Compound & Space group & System & Theory & Remark & Magnetic moment per atom [μ_B/atom] & experimental value \\
\hline
orthorhombic V2Fe3Ni3 & Pmmm & - & DFT-r2SCAN & doubtful & 0.45 & - \\
tetragonal ScMn2Al5 & I4/mmm & - & DFT (LDA) & - & 0.00 & - \\
Y3TiO & Pm-3m & - & LAK & - & 0.66 & - \\
tetragonal MnIrCoAl & P4/nmm & uniaxially strained by +2.4% along [001] & DFT-PBEsol & - & 1.05 & - \\
cubic LaFeO3 & Pm-3m & - & DFT-PBEsol & - & 0.54 & LaFeO3 (orthorhombic perovskite, Pnma): saturation moment per atom = 0.0088 μB (single crystal, in a saturating field, weak ferromagnetic moment of canted antiferromagnet, bulk) \\
melilite-type Sr2CoGe2O7 & - & - & DFT-r2SCAN & - & 0.00 & saturation moment per atom = 0.275 μB (in a saturating field, along c, 1.4 K, pulsed-field magnetization) \\
Fe2TeS6 & P42/mnm & at 10 GPa & AM05 & - & 0.31 & - \\
2H-CsNiF3 & - & AFM, alternating (0001) planes & r2SCAN+rVV10 & - & 0.00 & CsNiF3 (phase not stated): saturation moment per atom = 0.12 μB (4.2 K, not the form ordering near 2.7 K) \\
trigonal RbNaMoF6 & P312 & - & DFT-r2SCAN & - & 0.22 & - \\
orthorhombic SrRuO3 & Imma & under biaxial strain of +2% in the (010) plane & DFT-PBEsol & - & 0.36 & unstrained SrRuO3 (orthorhombic distorted perovskite (GdFeO3 type), Pnma): saturation moment per atom = 0.28 μB (high-field magnetization) \\
monoclinic Ca2IrInO6 & C2/m & - & OFR2 & - & 0.20 & - \\
tetragonal U2PdC2 & I4/mmm & - & DFT (LDA) & - & 0.45 & - \\
monoclinic Sr2ZrIrO6 & C2/m & at 4 GPa & DFT (LDA) & - & 0.00 & - \\
Cr3PtAu4 & P2/m & -1.2% uniaxial strain along [100] & DFT-HSE06 & - & 0.00 & - \\
FeCoSn & P63/mmc & - & PBEsol+SOC & - & 1.03 & saturation moment per atom = 0.8567 μB (polycrystal, 5 K, SQUID magnetometry) \\
orthorhombic LaCe2In2 & Imm2 & - & DFT-PBEsol & - & 0.26 & - \\
monoclinic CsK2Cr3Te6 & C2/m & AFM, alternating (100) planes & DFT-r2SCAN & - & 0.00 & - \\
tetragonal PtNi4 & I4/mmm & FM & DFT (LDA) & - & 0.52 & - \\
trigonal Rh4NiCu & P3m1 & - & DFT-r2SCAN & - & 0.59 & - \\
tetragonal UCuP2 & I4/mmm & - & DFT (LDA) & - & 0.35 & net moment = 0.245 μB/atom (by magnetic measurements, on a single crystal) \\
orthorhombic K2Pd2CoS4 & Fmmm & FM & OFR2 & - & 0.11 & - \\
D019 Ni3In & - & at 8 GPa & DFT (LDA) & - & 0.07 & - \\
tetragonal BaVNiP2 & I-4m2 & under biaxial strain of +2% in the (001) plane & DFT-PBEsol & - & 0.19 & - \\
monoclinic FeSi & P2_1/c & - & r2SCAN+rVV10 & - & 0.48 & FeSi (phase not stated): saturation moment per atom = 0.1 μB (5 K, disordered alloy, per Fe atom, magnetisation measurements) \\
triclinic CuFeBr2I2 & P1 & under biaxial strain of +1% in the (001) plane & DFT-r2SCAN & - & 0.00 & - \\
triclinic Gd2Co2B3C & P1 & at 1.5 GPa & HSEsol & - & 2.04 & - \\
Na2MnSnSe4 & I-4 & -2.4% uniaxial strain along [001] & DFT-PBEsol & - & 0.00 & - \\
hexagonal V2CrC6 & P6/mmm & in the V2CrB6 lattice & DFT-PBEsol & - & 0.24 & - \\
MnFeSn & Pnma & - & vdW-DF & - & 1.92 & - \\
tetragonal IrCo2Pt2 & P4/n & in the IrCo2Ni2 lattice & DFT-r2SCAN & - & 0.89 & - \\
orthorhombic FeCo3Pd3 & Imm2 & at 8 GPa & DFT-PBEsol & - & 1.28 & - \\
VTe2 & P63mc & +2.25% biaxial strain in the (0001) plane, other dimensions held & BEEF-vdW & doubtful & 0.41 & - \\